AgAsSe2 (space group #160) | HSE06 | computed band gap: 0.47 eV [observed: AgAsSe2 (rocksalt (B1), Fm-3m): band gap 0.9 eV]
Y3Zn2CdIn6 intermetallic (space group #12), [010] axis strained uniaxially by +1% | SOGGA11 | computed band gap: 0.00 eV
Ag2In2SeS3 (space group #5), under biaxial strain of +0.5% in the (001) plane | evGW0@r2SCAN | computed band gap: 1.17 eV
sodium erbium oxide (NaErO2) (space group #141) | HSE06 (remark: doubtful) | computed band gap: 5.26 eV
barium tantalum niobium oxide (BaTaNbO6) (space group #8) | rMGGAC | computed band gap: 4.20 eV
Ta4ZnGeC2 (space group P-6m2), on the lattice of V4ZnGeC2 | HSE06 | computed band gap: 0.00 eV
ordered Si2.5Ge0.5C2 (space group #82) | optB88-vdW | computed band gap: 1.04 eV
CsZnSbCl6 (space group #149) | SCAN+rVV10 | computed band gap: 3.65 eV
lead cadmium iodide (Pb2CdI6) (space group #162), at a pressure of 3 GPa | PBEsol+D3 | computed band gap: 1.44 eV
IrPtAl2 intermetallic (space group #67), keeping the IrCuAl2 lattice | LDA (VWN) | computed band gap: 0.00 eV
Ga2Al2AsSb3 (space group #160) | LDA | computed band gap: 0.00 eV
Cs2Mg2PAs (space group P4mm) | LAK | computed band gap: 1.63 eV
HfSi2GeO8 (space group Cmm2) | DD-r2SCANH | computed band gap: 5.94 eV
V3C2N (space group #12) | HSE06 | computed band gap: 0.00 eV
ZrVGa intermetallic (space group #129), keeping the ZrVSi lattice | OFR2 | computed band gap: 0.00 eV
W3Se2Te4 (space group P3m1) | HSE06 | computed band gap: 0.73 eV
palladium tin sulfide (Pd3Sn2S2) (space group #166) | r2SCAN | computed band gap: 0.00 eV
bismuth oxide (Bi4O7) (space group #2), under biaxial strain of -1.5% in the (100) plane | DD-r2SCANH | computed band gap: 2.49 eV [observed: unstrained Bi4O7 (P-1): band gap 1.82 eV (powder, UV-vis diffuse reflectance)]
copper indium sulfide (CuInS2) (space group #12) | HSE06 | computed band gap: 2.14 eV [observed: CuInS2 (tetragonal, I-42d): band gap 1.5 eV (direct)]
scandium gold selenide (ScAuSe2) (space group #166) | r2SCANh | computed band gap: 1.70 eV
SrMg2N2 (space group P-3m1), +0.75% uniaxial strain along [1-100] | PBEsol | computed band gap: 1.81 eV
ordered In0.5Al0.5P (space group #59) | HSE06 | computed band gap: 0.00 eV [observed: In0.5Al0.5P (alloy, F-43m): smallest direct gap 2.69 eV (film, 5 K)]
ordered Cd0.4Zn0.6Te (space group #119) | B3PW91 | computed band gap: 2.08 eV [observed: Cd0.4Zn0.6Te (alloy, zincblende, F-43m): optical gap 1.7 eV (film, direct, thermally evaporated, annealed at 400 C in Ar, UV-VIS-NIR spectroscopy)]
La3In2Al (space group P-3m1) | HSE06 | computed band gap: 0.00 eV
Na2MgSiS4 (space group I-42m) | HSE06 | computed band gap: 4.18 eV
MgIn2Sc3Cu6 intermetallic (space group #71) | HSE06 | computed band gap: 0.00 eV
Y4N2O3 (space group #12) | HSE06 | computed band gap: 2.95 eV
B4 magnesium selenide | mTASK | computed band gap: 5.80 eV [observed: MgSe (zincblende, F-43m): band gap 4.0 eV]
Rb2SiP2 (space group Ibam), on the lattice of K2SiP2 | vdW-DF-C09 | computed band gap: 1.12 eV
lead zinc sulfide (PbZnS2) (space group #166) | HSE06 | computed band gap: 0.71 eV
CuAgAl2C2O2Cl8 (space group #1), [010] axis strained uniaxially by -1.5% | r2SCAN+D3(BJ) | computed band gap: 3.92 eV
Hf6CNO (space group #149), [1-100] axis strained uniaxially by -1.5% | HSE06 | computed band gap: 0.00 eV